DFT results

| crystal | space group | system | functional | K0 [GPa] | experiment |
|---|---|---|---|---|---|
| rocksalt zirconium nitride | - | - | revPBE | 242 | bulk modulus = 216 GPa (single crystal, from measured single-crystal elastic constants) |
| rocksalt lithium bromide | Fm-3m | - | BLYP | 23 | bulk modulus = 23.8 GPa |
| β-HfB2O5 | - | r2SCAN-optimized structure | RPA | 255 | bulk modulus = 223 GPa (single crystal, synchrotron single-crystal X-ray diffraction in a diamond anvil cell) |
| A15 trimolybdenum silicide | - | - | SCAN | 266 | - |